Computed values

| crystal | symmetry | system | expt. | functional | remark | result |
|---|---|---|---|---|---|---|
| cubic Ba2ZrTiO6 | No. 225 | +1.5% biaxial strain in the (001) plane, other dimensions held | - | DFT (PBEsol) | - | lowest optical phonon at the zone centre (negative if imaginary) -36.08 cm⁻¹; mean electronic relative permittivity 5.710; long-wavelength refractive index (mean over directions) 2.390; birefringence (extraordinary less ordinary index) 0.009 |
| molybdenum(IV) telluride (MoTe2) | - | two-dimensional structure | - | revPBE | - | computed band gap 0.0 eV |
| Ti2CN | Pmm2 | +2.4% biaxial strain in the (100) plane, other dimensions held | - | DFT (PBE) | - | mean distance to the nearest neighbour 2.211 Å; shortest distance from N to its first shell of neighbours 2.206 Å; longest distance from N to its first shell of neighbours 2.219 Å |
| hexagonal AlZn | No. 187 | - | - | DFT (PBEsol) | - | lattice constant a 2.795 Å; lattice constant c 4.576 Å; density 4.955 g/cm³; mean distance to the nearest neighbour 2.795 Å |
| RbKNb2O6 | P4/mmm | +1.6% uniaxial strain along [001], other dimensions held | - | SevenNet-l3i5 (machine-learned potential) | - | energy relative to the unstrained cell 3.810 meV/atom; uniaxial stress, positive in tension 5.483 GPa |
| orthorhombic Ag3Sb | No. 25 | +1.5% shear strain between [001] and [010] | - | DFT (PBE) | - | density of states within about 0.2 eV of the Fermi level 0.292 states/eV per atom; mean Fermi velocity 9.400 10⁵ m/s; energy relative to the unstrained cell 0.323 meV/atom; shear stress 0.348 GPa |
| hexagonal Tl2VCS | No. 187 | spins ferromagnetic | - | DFT-LDA | - | volume 19 Å³ per atom |
| monoclinic LaTi2ScO6 | No. 8 | - | - | DFT (PBEsol) | - | density of states within about 0.2 eV of the Fermi level 0.369 states/eV per atom |
| SiO2 | Cc | -2.4% uniaxial strain along [010] | - | BKS (force field) | doubtful: it relaxed to a cell whose proportions differ from the given one's by over 8% | energy relative to the unstrained cell 1.570 meV/atom; uniaxial stress, positive in tension -1.415 GPa |
| MoSeS | P-3m1 | +3.6% biaxial strain in the (0001) plane | MoSeS (P3m1): band gap 1.96 eV (film, 1 layer, 13 K, scanning tunnelling spectroscopy) | GW (G₀W₀@LDA) | doubtful: the step to a band edge, which was taken from another method's bands, may not hold here | computed band gap 0.9 eV |
| trigonal GaB2N2P | No. 156 | - | - | DFT (PBEsol) | - | computed band gap 0.6 eV |
| trigonal W3TaS4Se4 | No. 156 | - | - | GFN1-xTB (tight binding) | - | volume 18 Å³ per atom |
| rhombohedral VBiAl2O6 | No. 146 | - | - | PET-OMat-S (machine-learned potential) | - | elastic constant C44 67.12 GPa; Poisson's ratio (Hill average) 0.293; longitudinal speed of sound in a polycrystal 6.479 km/s; transverse speed of sound in a polycrystal 3.503 km/s; elastic Debye temperature 529.5 K |
| cubic boron monoarsenide | - | - | volume 13.63 Å³/atom (diffraction) | DFT (PBE) | - | volume 14 Å³ per atom |
| monoclinic Bi4O4SeTe | No. 12 | - | - | DFT (PBE) | - | volume 20 Å³ per atom |
| tetragonal Ca2TiNbO6 | No. 123 | - | - | revTPSS | doubtful | density of states within about 0.2 eV of the Fermi level 0.193 states/eV per atom |
| MnFe2Pt3Ni6 | Pmm2 | +3% shear strain between [001] and [100] | - | DFT (PBE) | - | net magnetic moment 1.2 μB per atom |
| tetragonal Cu2GaAlTe4 | No. 82 | - | - | PET-OMat-S+D3(BJ) (machine-learned potential) | - | volume 27 Å³ per atom |
| monoclinic Zr2V2WMo | No. 12 | - | - | DFT (PBE) | - | density of states within about 0.2 eV of the Fermi level 1.152 states/eV per atom; shear modulus (Hill average) 49.13 GPa; Young's modulus (Hill average) 134.7 GPa |
| tetragonal YLuAl2O6 | No. 121 | at 20 GPa | - | DFT (PBE) | - | volume 9 Å³ per atom |
| trigonal WMoS2Se2 | No. 156 | at 2 GPa | - | DFT (PBE) | - | mean electron effective mass 0.50 electron masses |
| orthorhombic WCrGe2Si2 | No. 38 | - | - | DFT (PBE) | - | volume 14 Å³ per atom |
| orthorhombic BaZn2As2 | No. 62 | -1.5% uniaxial strain along [100] | unstrained BaZn2As2 (Pnma): volume 23.19 Å³/atom (diffraction) | DFT-LDA | - | volume 22 Å³ per atom |
| Nb3Au | Pm-3n | - | volume 17.56 Å³/atom (diffraction) | DFT (PBE) | - | volume 18 Å³ per atom |